First-principles data

cubic BAs (F-43m) (at 2.5 GPa) was studied in MACE-MPA-0 (machine-learned potential), where its volume equals 13.7 Å³ per atom. In the lab, BAs (F-43m) at ambient pressure shows a volume of 13.63 Å³/atom (diffraction).